First-principles data

When Nb₄B₂SnSe in #187 is calculated with PBEsol, the calculated VBM–CBM gap is 0.00 eV.
We ran r2SCANh on La₂MoO₆ in #68 and found that its calculated VBM–CBM gap is 3.71 eV. Measurements on La2MoO6 (I-42m) find a band gap of 3.65 eV (powder, absorption edge from reflection spectrum).
When Si3C2Sn in P3m1 (+1.5% biaxial strain in the (0001) plane, other dimensions held) is calculated with HSE06, the calculated VBM–CBM gap is 0.00 eV.
We ran HSE06 on SrRuO3 in I4/mcm (at 3 GPa) and found that its calculated VBM–CBM gap is 0.00 eV. In the lab, SrRuO3 (Pnma) at ambient pressure shows a band gap of 0 eV (a metal, no gap).
When Mo5Ru3Ni2 in Cm (at 5 GPa) is calculated with HSE06, the calculated VBM–CBM gap is 0.00 eV.
We ran r²SCAN on rosiaite-type lead metaantimonate (+1.5% axial strain in the [1-100] direction) and found that its calculated VBM–CBM gap is 2.43 eV. Experimentally, unstrained PbSb2O6 (P-31m) has a band gap of 3.54 eV (powder, UV-vis diffuse reflectance).
We ran HSE06 on La₃GeS₂ in #12 (atomic ordering with C2/m symmetry) and found that its calculated VBM–CBM gap is 0.00 eV.
When HgSnBi₂ in #123 is calculated with HSE06, the calculated VBM–CBM gap is 0.00 eV.
When C₆I₂N₄Se₂ in #14 (at a pressure of 6 GPa) is calculated with r2SCAN+D3(BJ), the calculated VBM–CBM gap is 0.00 eV.
We ran GW (G0W0 from r2SCAN) on MgLiCuGeSTe₃ in #1 and found that its calculated VBM–CBM gap is 1.40 eV.
We ran rev-vdW-DF2 on Sr₂LuIn₃O₈ in #166 and found that its calculated VBM–CBM gap is 1.86 eV.
When HfZrIr2Co2In2 in P-4m2 (-0.8% biaxial strain in the (001) plane) is calculated with HSE03, the calculated VBM–CBM gap is 0.00 eV.
We ran WC on CsRbNiI₅ in #44 and found that its calculated VBM–CBM gap is 0.19 eV.
We ran HSE06 on CsZnP in #187 (-0.8% axial strain in the [1-100] direction) and found that its calculated VBM–CBM gap is 1.41 eV.
We ran r²SCAN on RuPd₃Ge₄ in #6 (under biaxial strain of +1% in the (001) plane) and found that its calculated VBM–CBM gap is 0.00 eV.
When Pd₅Sn in #59 (at the lattice parameters of Pd₅Al) is calculated with PBEsol, the calculated VBM–CBM gap is 0.00 eV.
We ran HSE06 on Sn₅Si₁₀C in #156 and found that its calculated VBM–CBM gap is 0.00 eV.
When Ga₂CrTeO₈ in #65 (under biaxial strain of +2.4% in the (001) plane, other dimensions fixed) is calculated with PBEsol, the calculated VBM–CBM gap is 0.00 eV.
We ran HSE06+D3 on C2H4S2 in Pna21 (+2.25% shear strain between [010] and [100]) (remark: doubtful: the cell may not be fully relaxed) and found that its calculated VBM–CBM gap is 3.16 eV.
When Ag3AsSe3 in R3c (-1.5% biaxial strain in the (0001) plane) is calculated with HSE06@PBE, the calculated VBM–CBM gap is 1.27 eV.
When Pb₃Hg₃S₂Se₄ in #164 is calculated with HSE06, the calculated VBM–CBM gap is 0.00 eV.
We ran LDA on SrPd₂CdAl in #119 and found that its calculated VBM–CBM gap is 0.00 eV.
When ordered Sr₀.₂₅Ca₀.₇₅Po in #221 (under biaxial strain of +0.5% in the (110) plane) is calculated with HSE06, the calculated VBM–CBM gap is 2.15 eV.
When Nb₃Sb₂ in #166 is calculated with LDA, the calculated VBM–CBM gap is 0.00 eV.